DFT results

Q: What does HSE06 give for LaPt4Zn (space group Cmmm)?
A: The enthalpy of formation is -0.98 eV/atom.

Task: estimate the LDA result for Si2GeAl (space group Cm).
Answer: enthalpy of formation 0.18 eV/atom

Q: What does evGW0@r2SCAN give for ordered In0.6Al0.4As (space group R3m) (uniaxial [0001] strain of +4.5%, laterally clamped)?
A: The calculated band gap E_g is 0.59 eV.

Task: estimate the PBEsol result for zirconium palladium silicide (ZrPd2Si2) (space group I4/mmm).
Answer: cell parameter a 3.906 angstrom, unit-cell edge length c 10.20 angstrom, density 7.691 g/cm3 and mean NN distance 2.470 angstrom

Task: estimate the PET-OMat-S (machine-learned potential) result for intermetallic VIrSn (space group F-43m).
Answer: compression modulus 147 GPa

Task: estimate the HSE06 result for strontium platinum tin silicide (SrPtSn2Si) (space group I4mm).
Answer: DOS within ~0.2 eV of E_F 0.215 states/eV per atom

Q: What does r2SCAN give for ordered Sc0.25In0.5Ga0.25N (space group C2/m)?
A: The V/N is 11.5 Å³ per atom.

Task: estimate the rVV10 result for Mg2H2O3 (space group P-3m1).
Answer: lowest ω_opt(Γ) (< 0 if imaginary) 138.9 cm^-1

Q: What does r2SCAN give for barium metal-I?
A: The compression modulus is 9 GPa.
As measured, it has a bulk modulus of 9.4 GPa (experimental value quoted from the phonon study of Mizuki et al. 1985).

Task: estimate the rVV10 result for AsSeBr (space group P21/m).
Answer: V/N 27.3 Å³ per atom

Q: What does revTPSS give for tantalum cobalt boride (TaCo2B2) (space group I4/mmm) ((110) plane strained biaxially by -2.25%, remaining dimensions unchanged)?
A: The DOS within ~0.2 eV of E_F is 0.500 states/eV per atom.

Q: What does PBEsol give for CaFeCoSiP (space group Imm2)?
A: The DOS within ~0.4 eV of E_F is 0.511 states/eV per atom, the maximum zone-centre phonon frequency ω_max of the modelled cell is 420.8 cm^-1 and the excess enthalpy over a mechanical mixture of I4mm CaCo2SiP and I4mm CaFe2SiP is -20.38 meV atom⁻¹.

Task: estimate the MACE-MPA-0 (machine-learned potential) result for ordered LiIn0.5Al0.5Se2 (space group I-4).
Answer: compression modulus 33 GPa

Task: estimate the r2SCAN0 result for Al2B2P3Sb (space group R3m).
Answer: V/N 17.5 Å³ per atom

Q: What does HSE06 give for ferroelectric lithium tantalate (space group R3c)?
A: The enthalpy of formation is -2.83 eV/atom.
When LiTaO3 (R3c) is measured, the formation enthalpy is -1416 kJ/mol, or -2.935 eV/atom (rhombohedral, powder, 298 K, oxide melt solution calorimetry with thermochemical cycle).

Task: estimate the HSE06 result for TlAsSe2 (space group R3m) (remark: without LO-TO splitting).
Answer: top zone-centre optical mode 215 cm^-1